Simulation summary

We ran HSE06 hybrid DFT on monoclinic GaAlO3 [C2/m, No. 12] and found that its computed least direct gap is 5.22 eV, its computed band gap with spin-orbit coupling is 5.15 eV, its density is 4.89 g/cm³ and its energy above competing phases is 1 meV/atom. Experimentally, GaAlO3 (alloy, R-3c) has a band gap of 6.45 eV (film, XPS energy-loss onset). When the (0 0 1) face of Ta2Ge [Pnma, No. 62] is calculated with r2SCAN meta-GGA, the surface energy is 2.29 J/m2. When Ag2HgSnTeS3 [P1, No. 1] is calculated with r2SCAN meta-GGA, the shear modulus is 13 GPa and the Young's modulus is 36 GPa. When rock-salt MgS [Fm-3m] is calculated with HSE06 with spin-orbit coupling, the density-of-states mass of the n side's electrons is 0.76 mₑ and the computed excess of its least direct gap over that gap is 1.02 eV. When the (130) surface of HfCoAl2 [Cmcm] (no spin) is calculated with r2SCAN meta-GGA, the surface energy is 2.11 J/m2. When MnCo3Ge2 [P-3m1, No. 164] is calculated with r2SCAN meta-GGA, the density is 8.89 g/cm³, the energy above competing phases is 52 meV/atom, the cohesive energy is 4.36 eV/atom and the states at Fermi level is 0.30 per eV per atom. When beta-lithium beryllium silicate is calculated with HSE06 hybrid DFT, the net magnetic moment is 0.00 μB/atom. When Sr3MgSi8 [R32, No. 155] is calculated with r2SCAN, with independent particles, the film's extinction coefficient k at 193 nm is 2.19 and the film's refractive index n at 193 nm is 0.85.